| Crystal | Space group | System | measured | Method | Remark | Result |
|---|---|---|---|---|---|---|
| PbTiO3 | R3m | -2% uniaxial strain along [0001] | - | PBEsol0 | - | calculated bandgap 3.89 eV |
| nitratine (NaNO3) | - | -1.5% (11-20) biaxial strain | - | PET-OMAD-S (machine-learned potential) | - | energy difference ΔE with respect to the unstrained lattice 0.993 meV per atom; mean in-plane stress (negative in compression) -0.866 GPa |
| Li4PH | I4_1/a | - | - | PBE+D3(BJ) | - | atomic volume 13.3 Å^3/atom |
| TaVO5 | Pm | at 1.5 GPa | - | DFT-PBEsol | - | maximum distance from O to its first-shell neighbors 2.123 Å; ΔV/V_0 -1.657 % |
| 3C-SiC | F-43m | - | band gap 2.36 eV (3C, 300 K) | DFT-HSE06 | - | calculated bandgap 2.37 eV |
| Cr3Si | Fm-3m | +3% (110) biaxial strain | unstrained Cr3Si (Pm-3n): volume 11.81 Å³/atom (diffraction) | MS2 | doubtful | atomic volume 12.1 Å^3/atom |
| ordered NaTa0.5Nb0.5O3 | R-3 | -2% strain applied along the [0001] axis | - | DFT (LDA) | doubtful | orientationally averaged effective hole mass (harmonic average) 3.903 m_0 |
| SnGe2Te3 | Immm | - | - | PET-OMat-S (machine-learned potential) | - | formation energy from the elements -0.14 eV atom⁻¹ |
| NaLaHf2O6 | P4/mmm | - | - | DFT-r2SCAN | - | calculated lowest direct bandgap 4.334 eV |
| ordered Ga0.75Al0.25N | R-3m | - | - | DFT-r2SCAN | - | formation energy from the elements -0.48 eV atom⁻¹ |
| ordered Cd0.25Hg0.25Zn0.5S | P3m1 | P3m1-type order, 20% pairs of dissimilar atoms | - | Stillinger-Weber (force field) | - | atomic volume 22.2 Å^3/atom |
| ordered TiPtSi0.5Ge0.5 | P-4m2 | under uniaxial strain of -3.6% in the [100] direction, other dimensions fixed | - | DFT-r2SCAN | - | energy difference ΔE with respect to the unstrained lattice 20.66 meV per atom; stress along the uniaxial loading direction (positive for tension) -10.92 GPa |
| Ag3Co3MnO8 | R-3m | - | - | PBE+U | - | calculated k-mesh bandgap (can be wider than the actual bandgap, values under 0.1 eV given as 0) 1.42 eV |
| MoVS2Se2 | P3m1 | - | - | DFT-PBEsol | - | net spin moment 0.07 μB/atom |
| Fe3Sn | P6_3/mmc | collinear AFM, moments changing sign from one (0001) plane to the next | Fe3Sn (P63/mmc): saturation moment per atom 1.7 μB (single crystal, 2 K, SQUID magnetometry) | BLYP | - | net spin moment 0.00 μB/atom |
| PbSi5C6 | P3m1 | -0.8% (10-10) biaxial strain | - | PET-MAD-S 1.6 (machine-learned potential) | - | energy difference ΔE with respect to the unstrained lattice 1.862 meV per atom; mean in-plane stress (negative in compression) -3.364 GPa |
| MnSe | I-4m2 | -2.4% (110) biaxial strain | - | SevenNet-0 (machine-learned potential) | doubtful | largest normal-mode wavenumber at the simulation cell's Brillouin-zone center 218.2 cm^-1; energy difference ΔE with respect to the unstrained lattice 3.689 meV per atom; mean in-plane stress (negative in compression) -0.966 GPa |
| Cs3Cl2Br | P-3m1 | - | - | DFT-PBE | without LO-TO splitting | maximum zone-center phonon frequency (no LO-TO splitting) 94 cm^-1 |
| SnGeSSe | Pm | +2% biaxial strain in the (001) plane | - | rev-vdW-DF2 | - | unit-cell parameter a 9.013 Å; cell parameter along the b axis 4.022 Å; unit cell dimension c 10.98 Å; density 5.046 g/cm^3; mean nearest-neighbour distance 2.584 Å; d_min(Se–first shell) 2.581 Å |
| Pt4S4Te3Se | - | sheet | - | r²SCAN+rVV10 | - | calculated bandgap 1.21 eV |
| MoReP2 | P-3m1 | - | - | SevenNet-l3i5 (machine-learned potential) | - | softest optical mode frequency at q = 0 (negative if unstable) 100.1 cm^-1 |
| Lu3AlO6 | Pm | - | - | DFT-PBEsol | - | atomic volume 12.8 Å^3/atom |
| ordered PdIn1.25Ga0.75 | P-43m | - | - | MACE-MPA-0 (machine-learned potential) | - | softest optical mode frequency at q = 0 (negative if unstable) 53.61 cm^-1 |
| RbLuTi2O6 | Amm2 | - | - | DFT-PBE | - | orientationally averaged effective hole mass (harmonic average) 1.596 m_0 |
| MnFePtNi5 | P4/mmm | - | - | DFT-PBEsol | - | density of states within about 0.2 eV of the Fermi energy 0.803 states/eV per atom; spin polarisation near the Fermi level -28.92 %; largest local spin magnetic moment μ_spin 3.174 μ_B |
| CdSn3O4 | P4mm | - | - | rVV10 | doubtful: the cell is unstable against strain in DFT | C11 67.80 GPa; C12 67.86 GPa; C13 15.83 GPa; C33 27.72 GPa; C44 -35.23 GPa |
| SnSi5C6 | C2 | - | - | DFT-PBEsol | - | m_e* 0.29 m_0 |
| Ta5N6 | P6_3/mcm | +1% strain applied along the [11-20] axis | unstrained Ta5N6 (hexagonal, P63/mcm): a = 5.213, c = 10.426 Å | DFT-PBE | - | unit-cell parameter a 5.221 Å; unit cell dimension c 10.43 Å; density 13.26 g/cm^3; mean nearest-neighbour distance 2.154 Å; d_min(N–first shell) 2.138 Å; maximum distance from N to its first-shell neighbors 2.213 Å |
| Na4HgP2 | R-3m | - | volume 26.32 Å³/atom (diffraction) | DFT-PBEsol | - | atomic volume 25.9 Å^3/atom |
| CoTiSn | P6_3/mmc | +0.5% (10-10) biaxial strain | unstrained CoTiSn (F-43m): volume 17.97 Å³/atom (diffraction) | PET-OMAD-S (machine-learned potential) | - | atomic volume 15.1 Å^3/atom |
| cubic CdF2 | - | -3.6% biaxial strain in (001), no Poisson relaxation | unstrained CdF2 (cubic fluorite, Fm-3m): band gap 8.0 eV | GW (G0W0@PBE) | - | calculated bandgap 5.91 eV |
| ordered Mg0.25Cd0.5Hg0.25Te | Cm | - | - | DFT-PBEsol | - | formation energy from the elements -0.43 eV atom⁻¹ |